Computed values

Calculations on a 2D form of AuCoF6 (space group P-1) (2-layer) with HSE12 yield an electron affinity (EA) of 6.9 eV.
Calculations on a (001)-oriented surface of CsBH4 (cesium tetrahydroborate) (space group F-43m) (d_slab = 7.2 Å) with DFT-LDA yield an electron affinity (EA) of 1.2 eV.
Calculations on a (010)-oriented surface of In3Ga2P2As3 (space group Cm) (d_slab = 6.2 Å) with DFT (PBEsol) yield an electron affinity (EA) of 4.7 eV.
With r2SCAN meta-GGA, we obtain for a (110)-oriented surface of Rb2RhCo2S4 (space group Fmmm) (d_slab = 4.9 Å) an electron affinity (EA) of 2.5 eV.
With HISS, we obtain for a 2D form of SnO (tin(II) oxide) (space group Pca21) (1-layer-thick film) an electron affinity (EA) of 2.4 eV. In experiments on SnO (P4/nmm), the electron affinity is 3.8 eV (printed film about 4 nm thick, UPS).
With HSE06 hybrid DFT, we obtain for a (001)-oriented surface of mcbirneyite (copper(II) orthovanadate) (d_slab = 6.1 Å) an electron affinity (EA) of 5.1 eV.
Calculations on a (11-20)-oriented surface of YScAl2N4 (space group R3m) (d_slab = 6.2 Å) with DFT (PBEsol) yield an electron affinity (EA) of 2.5 eV.
With PBEsol+D3(BJ), we obtain for a sheet of AlAsSiS (remark: doubtful) an electron affinity (EA) of 4.0 eV.
With HSE03, we obtain for a 2D form of HgGaTeI (remark: doubtful) an electron affinity (EA) of 3.7 eV.
Calculations on a (110)-oriented surface of Ge3Si (space group P21/m) (10.1 Å layer with hydrogen surface passivation) with HSE06 hybrid DFT yield an electron affinity (EA) of 3.1 eV.
Calculations on a (010)-oriented surface of SrZrO3 (strontium zirconium oxide) (space group C2/c) (d_slab = 10.0 Å) with DFT (PBEsol) yield an electron affinity (EA) of 1.7 eV.
Calculations on a (001)-oriented surface of Ba2GeO4 (dibarium germanate) (space group I4/mmm) (d_slab = 6.5 Å) with HSEsol yield an electron affinity (EA) of 0.7 eV.
Calculations on a (100)-oriented surface of CuIn2AsSe2 (space group I-4m2) (d_slab = 4.2 Å) with AM05 yield an electron affinity (EA) of 4.1 eV.
Calculations on a (100)-oriented surface of LuSeO3F (space group P21/m) (d_slab = 8.5 Å) with DFT (PBEsol) yield an electron affinity (EA) of 3.4 eV.
With r2SCAN+D3(BJ), we obtain for a neutral Se vacancy (next to 3 Sb) in a sheet of InSbSSe2 (35-atom cell) (remark: doubtful) an electron affinity (EA) of 4.4 eV.
Calculations on a (010)-oriented surface of δ-manganese(II) orthogermanate (d_slab = 9.3 Å) with r2SCAN meta-GGA (remark: not the ground state) yield an electron affinity (EA) of 3.7 eV.
With r2SCAN+D3(BJ), we obtain for a (010)-oriented surface of MgZn4O5 (space group Immm) (d_slab = 4.3 Å) an electron affinity (EA) of 3.4 eV. Measurements on Zn0.8Mg0.2O (P63mc) find an electron affinity of 3.7 eV (film, UPS and UV-vis Tauc gap).
Calculations on a sheet of In4Se3S with HISS (remark: doubtful) yield an electron affinity (EA) of 4.2 eV.
Calculations on the (001) surface of PdBiTe (space group P213) (6.6 Å film) with vdW-DF3-opt1 yield an electron affinity (EA) of 4.5 eV.
Calculations on a (010)-oriented surface of CsCl2 (space group C2/m) (d_slab = 11.8 Å) with HLE16 yield an electron affinity (EA) of 5.4 eV.
Calculations on a (11-20)-oriented surface of RbLi2BiCl6 (space group R-3) (d_slab = 9.9 Å) with DFT-LDA yield an electron affinity (EA) of 3.9 eV.
Calculations on a 2D form of Si2Te2I (space group P-1) (1-layer-thick film) with r2SCAN+D3(BJ) yield an electron affinity (EA) of 3.4 eV.
Calculations on a (11-20)-oriented slab of KYbS2 (ca. 8 Å thick, outermost potassium exchanged for rubidium) with DFT (PBEsol) (remark: 4f levels left out) yield an electron affinity (EA) of 2.1 eV.
Calculations on a (11-20)-oriented slab of In4P3As (thickness ≈ 10 Å, indexed as {110} in the underlying cubic cell, N substituted for the outermost As) with PBEsol+D3(BJ) yield an electron affinity (EA) of 4.2 eV.
Calculations on a (010)-oriented surface of Pb7S5Se2 (space group P-1) (d_slab = 8.5 Å) with r2SCAN meta-GGA yield an electron affinity (EA) of 3.7 eV.
Calculations on a (100)-oriented surface of SiSn (space group C2) (13.2 Å layer with hydrogen surface passivation) with optB88-vdW yield an electron affinity (EA) of 3.6 eV.
Calculations on a (001)-oriented surface of YBiO4 (space group P2/c) (d_slab = 8.2 Å) with DFT-LDA yield an electron affinity (EA) of 6.4 eV.
Calculations on a 2D form of ZrTeS4 with HISS yield an electron affinity (EA) of 4.7 eV.
With optB86b-vdW, we obtain for a (100)-oriented surface of GeO2 (germanium oxide) (space group Pnma) (d_slab = 9.7 Å) an electron affinity (EA) of 4.3 eV.
Calculations on a (010)-oriented surface of KCN (potassium cyanide) (space group Cc) (d_slab = 4.4 Å) with HSE06 hybrid DFT yield an electron affinity (EA) of 0.6 eV.
With HSEsol, we obtain for a (010)-oriented surface of CdSnAsSb (space group Cc) (d_slab = 17.9 Å) an electron affinity (EA) of 4.3 eV.
With HSE12s, we obtain for the (100) surface of AgCd2AlO4 (space group I-42m) (10.1 Å film) (remark: doubtful: this k-mesh is coarse for a metal) an electron affinity (EA) of 5.9 eV.